Relaxed structures from a DFT study of 2H-MoSe2 (P63/mmc) with C on 2.08% of the Se sites (6.7×10²⁰ cm⁻³); bulk layered crystal, periodic array of neutral dopants, at the undoped r2SCAN+rVV10 lattice

They can include metastable forms, forms that only their symmetry keeps from distorting, and reference structures, such as a clean host or a free molecule. Many lattices were held, and may come from another functional.

A doped cell (1 C, 24 Mo and 47 Se atoms), relaxed in r2SCAN+rVV10 on the undoped crystal's lattice:
72
Lattice="9.916 -5.725 0 0 -11.45 0 0 0 -13.0926" pbc="T T T"
Se 6.61 -13.361 -11.475
Se 1.657 -10.502 -11.476
Se 4.959 -10.5 -11.475
Se 8.263 -10.5 -11.475
Se 0 -7.633 -11.476
Se 3.307 -7.636 -11.475
Se 6.611 -7.638 -11.475
Se 1.653 -4.775 -11.475
Se 4.958 -4.774 -11.475
Se 8.26 -4.777 -11.476
Se 0 -1.914 -11.475
Se 3.306 -1.913 -11.475
Mo 4.958 -12.408 -9.813
Mo 8.264 -12.409 -9.813
Mo 0 -9.546 -9.823
Mo 3.305 -9.545 -9.814
Mo 6.611 -9.546 -9.814
Mo 1.653 -6.684 -9.813
Mo 4.959 -6.683 -9.813
Mo 8.264 -6.683 -9.814
Mo 0 -3.822 -9.813
Mo 3.305 -3.821 -9.814
Mo 6.611 -3.82 -9.814
Mo 1.652 -0.958 -9.814
Se 8.269 -16.222 -8.155
Se 6.611 -13.363 -8.153
Se 1.647 -10.497 -8.155
Se 4.957 -10.499 -8.154
Se 8.263 -10.502 -8.154
Se 0 -7.646 -8.154
Se 3.305 -7.638 -8.153
Se 6.612 -7.637 -8.154
Se 1.653 -4.776 -8.154
Se 4.959 -4.774 -8.154
Se 0 -1.912 -8.153
Se 3.304 -1.912 -8.154
Se 6.668 -15.253 -4.925
Se 1.62 -12.35 -4.926
Se 4.947 -12.39 -4.946
Se 8.287 -12.448 -4.925
Se 3.249 -9.529 -4.925
Se 6.612 -9.533 -4.949
Se 1.629 -6.723 -4.925
Se 4.97 -6.665 -4.946
Se 8.297 -6.625 -4.926
Se 0 -3.824 -4.945
Se 3.305 -3.808 -4.949
C 0 -9.533 -4.047
Mo 3.291 -13.347 -3.288
Mo 6.6 -13.345 -3.28
Mo 4.948 -10.478 -3.288
Mo 8.259 -10.503 -3.286
Mo 3.316 -7.619 -3.281
Mo 6.625 -7.622 -3.288
Mo 1.657 -4.778 -3.287
Mo 4.969 -4.753 -3.288
Mo 0 -1.913 -3.281
Mo 8.316 -16.183 -3.226
Mo 1.6 -10.458 -3.227
Mo 0 -7.686 -3.225
Se 6.595 -15.247 -1.612
Se 4.94 -12.386 -1.628
Se 8.245 -12.389 -1.611
Se 3.321 -9.522 -1.612
Se 6.611 -9.534 -1.635
Se 1.672 -6.665 -1.611
Se 4.976 -6.661 -1.628
Se 8.266 -6.692 -1.612
Se 0 -3.828 -1.627
Se 3.306 -3.81 -1.635
Se 1.65 -0.967 -1.612
Se 0 -9.535 -1.443
